Computed values

r²SCAN gives Mn2RbP2H [I4mm] a largest atomic moment of 3.71 μB, a magnetisation of 0.00 T and a lead of parallel spins over the best other order of -510 meV per magnetic atom.

r²SCAN+rVV10 gives BiMnBaF [P4/nmm] a largest atomic moment of 4.27 μB, a magnetisation of 0.00 T and a lead of parallel spins over the best other order of -294 meV per magnetic atom.

r²SCAN+U gives Tc2W2Pb3O13 [P1] a largest atomic moment of 1.51 μB, a magnetisation of 0.00 T and a lead of parallel spins over the best other order of -63 meV per magnetic atom.

Experimentally, NiYO3 (monoclinic perovskite, P21/c) has an ordered moment of 1.4 μB (for Ni, Ni2+ site of charge-disproportionated structure). r²SCAN+U predicts that NiYO3 [R-3] has a largest atomic moment of 1.47 μB, a magnetisation of 0.22 T and a lead of parallel spins over the best other order of 30 meV per magnetic atom.

As measured, Co0.4Fe0.6 (alloy) has a saturation magnetisation of 2.43 T (film, electrodeposited with boron reducer, annealed at 200 C). GGA-PBE predicts that Co2Fe3 [Pnma] has a largest atomic moment of 2.74 μB, a magnetisation of 2.31 T, a size of the spin polarisation at Fermi level of 45 % and a lead of parallel spins over the best other order of 108 meV per magnetic atom.

r²SCAN+U predicts that Sc2MnO4 [Fd-3m] has a largest atomic moment of 4.13 μB, a magnetisation of 0.00 T and a lead of parallel spins over the best other order of -6 meV per magnetic atom.

r²SCAN predicts that Be2Co3Hf [P6/mmm] (remark: the magnetic order is undecided) has a largest atomic moment of 1.15 μB, a magnetisation of 0.00 T, a size of the spin polarisation at Fermi level of 0.0 % and a lead of parallel spins over the best other order of -3 meV per magnetic atom.

r²SCAN gives CuMnF5 [P-1] a largest atomic moment of 3.19 μB, a magnetisation of 0.40 T and a lead of parallel spins over the best other order of -43.8 meV per magnetic atom.

r²SCAN predicts that FeK3As2 [Ibam] has a largest atomic moment of 3.38 μB, a magnetisation of 0.00 T and a lead of parallel spins over the best other order of -381 meV per magnetic atom.

r²SCAN+U gives OsFe3Li2O8 [Cc] a largest atomic moment of 3.94 μB and a magnetisation of 0.00 T.

r²SCAN+U gives GaCoSr2O5 [Cc] a largest atomic moment of 2.84 μB and a magnetisation of 0.00 T.

r²SCAN predicts that UGd2O3N2 [R-3m] has a largest atomic moment of 6.83 μB, a magnetisation of 0.00 T and a lead of parallel spins over the best other order of -4 meV per magnetic atom.

r²SCAN+rVV10 predicts that MnGeTe2 [P4/nmm] has a largest atomic moment of 4.13 μB, a magnetisation of 0.00 T and a lead of parallel spins over the best other order of -417 meV per magnetic atom.

r²SCAN gives Cr2KO2N [R-3m] a largest atomic moment of 2.41 μB, a magnetisation of 0.00 T and a lead of parallel spins over the best other order of -130 meV per magnetic atom.

GGA-PBE predicts that VHf2O5 [Cmcm] has a largest atomic moment of 2.05 μB, a magnetisation of 0.00 T and a lead of parallel spins over the best other order of -3 meV per magnetic atom.

BEEF-vdW predicts that CaEuNH [P63mc] (remark: the magnetic order is undecided) has a largest atomic moment of 6.61 μB, a magnetisation of 1.19 T and a lead of parallel spins over the best other order of 1 meV per magnetic atom.

r²SCAN gives Ni2Fe2YCaGe2Si2 [P-4m2] a largest atomic moment of 2.32 μB, a magnetisation of 0.00 T, a size of the spin polarisation at Fermi level of 0.0 % and a lead of parallel spins over the best other order of -53 meV per magnetic atom.

BEEF-vdW gives MnSbO3H [Cc] a largest atomic moment of 4.01 μB, a magnetisation of 0.00 T and a lead of parallel spins over the best other order of -46 meV per magnetic atom.

r²SCAN gives Chevrel-phase Mo6TlS8 (remark: the magnetic order is undecided) a largest atomic moment of 0.10 μB, a magnetisation of 0.05 T, a size of the spin polarisation at Fermi level of 20 % and a lead of parallel spins over the best other order of 0.0 meV per magnetic atom.

r²SCAN predicts that EuLiOTe [P4/nmm] (remark: the magnetic order is undecided) has a largest atomic moment of 6.14 μB, a magnetisation of 0.86 T, a size of the spin polarisation at Fermi level of 64 % and a lead of parallel spins over the best other order of 1 meV per magnetic atom.

r²SCAN predicts that Fe4Mn2Th5Si6 [I4mm] has a largest atomic moment of 3.42 μB, a magnetisation of 0.00 T, a size of the spin polarisation at Fermi level of 0.0 % and a lead of parallel spins over the best other order of -56 meV per magnetic atom.

r²SCAN+rVV10 gives HgCuCs4O4 [C2/c] (remark: the magnetic order is undecided) a largest atomic moment of 0.57 μB, a magnetisation of 0.04 T and a lead of parallel spins over the best other order of 0.0 meV per magnetic atom.

r²SCAN+U gives Cr4Li3F12 [R-3] a largest atomic moment of 3.14 μB, a magnetisation of 0.78 T and a lead of parallel spins over the best other order of 7 meV per magnetic atom.

Experimentally, PtGd (Pnma) has a saturation moment per atom of 3.35 μB (polycrystal, 4.2 K, spontaneous magnetization). GGA-PBE predicts that PtGd [Pnma] has a largest atomic moment of 6.96 μB, a magnetisation of 0.00 T, a size of the spin polarisation at Fermi level of 0.0 % and a lead of parallel spins over the best other order of -1 meV per magnetic atom.

GGA-PBE predicts that FeCu4S5 [Imm2] has a largest atomic moment of 2.73 μB, a magnetisation of 0.00 T, a size of the spin polarisation at Fermi level of 0.0 % and a lead of parallel spins over the best other order of -112 meV per magnetic atom.

r²SCAN+U+rVV10 predicts that W2Cs3NCl10 [I4/mmm] (remark: the magnetic order is undecided) has a largest atomic moment of 0.52 μB, a magnetisation of 0.00 T and a lead of parallel spins over the best other order of 0.0 meV per magnetic atom.

r²SCAN predicts that CoFeY [Imma] has a largest atomic moment of 2.71 μB, a magnetisation of 0.75 T, a size of the spin polarisation at Fermi level of 40 % and a lead of parallel spins over the best other order of 113 meV per magnetic atom.

r²SCAN gives Ir2CoMnSi2 [P2_1/m] a largest atomic moment of 3.81 μB, a magnetisation of 0.00 T, a size of the spin polarisation at Fermi level of 0.0 % and a lead of parallel spins over the best other order of -2.4 meV per magnetic atom.

r²SCAN+U predicts that Cr5Li6Na4F24 [Fddd] (remark: the magnetic order is undecided) has a largest atomic moment of 3.32 μB and a magnetisation of 0.41 T.

r²SCAN+U gives Mo2TlCsF6 [C2] a largest atomic moment of 2.22 μB, a magnetisation of 0.00 T and a lead of parallel spins over the best other order of -9 meV per magnetic atom.

r²SCAN predicts that Mn4Cu2Ba3S8 [C2/m] has a largest atomic moment of 3.97 μB, a magnetisation of 0.00 T and a lead of parallel spins over the best other order of -154 meV per magnetic atom.

r²SCAN predicts that Al4CuMn3 [I4/mmm] (remark: the magnetic order is undecided) has a largest atomic moment of 3.04 μB, a magnetisation of 0.00 T, a size of the spin polarisation at Fermi level of 0.0 % and a lead of parallel spins over the best other order of -18 meV per magnetic atom.